DFT results

In7P5As2 in I-4m2, +3% biaxial strain in the (100) plane | r²SCAN | c-axis lattice parameter 42.95 Å | density 4.761 g/cm3 | nearest-neighbor distance averaged over all atoms 2.599 Å | minimum first-shell distance around P 2.583 Å | maximum distance from P to its first-shell neighbors 2.623 Å | strain perpendicular to the (100) plane -1.776 %
monoclinic C$_{6}$HF$_{5}$O in Cc, #9, -2% uniaxial strain along [100] | HSE06+D3(BJ) (remark: doubtful: the cell isn't fully relaxed) | calculated smallest valence-to-conduction band gap at the same k-point 4.351 eV | strain energy per atom 0.053 meV atom⁻¹ | uniaxial stress (tension positive) -0.083 GPa
anti-NiAs-type RhB | GGA-PBEsol | formation energy -0.43 eV/atom
orthorhombic Al$_{2}$NiCuRh$_{2}$ in Cmmm, #65 | r²SCAN | average DOS within approximately ±0.4 eV of the Fermi level 0.522 states/eV per atom | total energy with respect to the Fmm2-ordered phase -10.16 meV atom⁻¹
monoclinic InBi$_{2}$S$_{4}$I in C2/m, #12, +3% biaxial strain in the (001) plane | PET-MAD-S 1.6 (machine-learned potential) | V/N 28.3 Å^3/atom
cubic K$_{3}$SbO$_{4}$ in P-43n, #218, -4.5% biaxial strain in the (001) plane | HSE | V/N 19.6 Å^3/atom
tetragonal Ru$_{6}$Nb$_{2}$Ta$_{3}$Hf in P4mm, #99 | optB88-vdW | V/N 16.3 Å^3/atom
rhombohedral Al$_{3}$Ga$_{2}$InSb$_{6}$ in R3, #146 | GGA-PBEsol | V/N 29.8 Å^3/atom
cubic Cs$_{2}$PoI$_{6}$ in Fm-3m, #225, +4.5% biaxial strain in the (110) plane | r²SCAN+D3(BJ) | calculated band-gap energy 1.72 eV
trigonal Mn$_{2}$CaSb$_{2}$ in P-3m1, #164, +3% biaxial strain in the (0001) plane | r²SCAN (remark: not the ground state) | net magnetization 1.78 Bohr magnetons per atom
orthorhombic Cd$_{3}$Mg$_{2}$S$_{3}$Se$_{2}$ in Imm2, #44 | TM (remark: doubtful: it includes the strain energy of another functional's geometry) | formation energy -0.90 eV/atom
monoclinic NiGeF$_{4}$ in C2/c, #15, at 3 GPa | GGA-PBEsol | V/N 12.0 Å^3/atom
monoclinic Ga$_{3}$B$_{3}$P$_{2}$Sb$_{4}$ in Cm, #8 | PET-OMAD-S (machine-learned potential) | lowest optical phonon frequency at Γ (imaginary shown as negative) 65.50 1/cm
orthorhombic TaSc$_{4}$P$_{5}$ in Immm, #71 | HSE | calculated band-gap energy 0.00 eV
CaGe2O5 in P-1, at 3 GPa | GGA-PBEsol | V/N 11.2 Å^3/atom [experimental value: CaGe2O5 (P-1) at ambient pressure: volume 11.35 Å³/atom (diffraction)]
orthorhombic Al$_{2}$Ni$_{2}$Pd$_{2}$TiHf in Pmn2$_{1}$, #31, +2% biaxial strain in the (001) plane | vdW-DF2 | average DOS within approximately ±0.4 eV of the Fermi level 0.708 states/eV per atom
Cd2Hg2SSe3 in R3m | r²SCAN | lattice constant a 4.316 Å | c-axis lattice parameter 42.26 Å | density 6.541 g/cm3 | nearest-neighbor distance averaged over all atoms 2.627 Å
cubic In$_{4}$AgCu$_{3}$Hf$_{4}$Mg$_{4}$ in P-43m, #215 | PET-MAD-S 1.6 (machine-learned potential) | V/N 18.9 Å^3/atom
tetragonal Al$_{4}$Ru$_{5}$Nb in P4/mmm, #123, at 6 GPa | r²SCAN | lattice constant a 3.019 Å | c-axis lattice parameter 14.82 Å | density 8.682 g/cm3 | nearest-neighbor distance averaged over all atoms 2.584 Å | minimum first-shell distance around Al 2.544 Å | maximum distance from Al to its first-shell neighbors 3.101 Å
rhombohedral Sc$_{2}$SbSe in R-3m, #166, -1.2% biaxial strain in the (11-20) plane | r²SCAN | average DOS within approximately ±0.2 eV of the Fermi level 0.471 states/eV per atom | average band velocity magnitude at E$_{F}$ 5.058 10⁵ m/s | strain energy per atom 3.180 meV atom⁻¹ | average in-plane stress (σ$_{xx}$ + σ$_{yy}$)/2 (tensile > 0) -1.895 GPa
rhombohedral Ag$_{3}$AsO$_{3}$ in R3c, #161, -0.75% biaxial strain in the (0001) plane | GGA-PBEsol | electron band mass 1.10 m0
rhombohedral SnHgPb$_{2}$Te$_{4}$ in R3m, #160 | HSE | calculated band-gap energy 0.00 eV
hexagonal AlAgY in P-6m2, #187 | GGA-PBEsol | V/N 20.9 Å^3/atom
rhombohedral MnSe$_{2}$ in R-3m, #166, on the lattice of MnS2 | HSE | net magnetization 1.02 Bohr magnetons per atom [experimental value: MnSe2 (P-3m1): saturation moment per atom 1.3 μB (monolayer, film, approximate, MBE-grown on GaSe-seeded GaAs)]